Computed values

PBE predicts that Ti$_{3}$HfSi$_{4}$ (Pm) ((001) biaxial strain, ε = +1.5%) has a calculated electronic band gap of 0.00 eV.

HSE03 gives LiGaS2 (P3m1) a calculated electronic band gap of 1.49 eV. In the lab, LiGaS2 (orthorhombic Pna21) shows a band gap of 4.15 eV (single crystal, optical absorption).

HSE06@PBE gives Pb3S2Se (I4/mmm) (+1.5% uniaxial strain along [001]) a calculated electronic band gap of 0.76 eV.

PBE predicts that beta-niobium subnitride ((0001) biaxial strain, ε = -1.2%) has a calculated electronic band gap of 0.00 eV. Measurements on unstrained Nb2N (hexagonal, P63/mmc) find a band gap of 0 eV (a metal, no gap).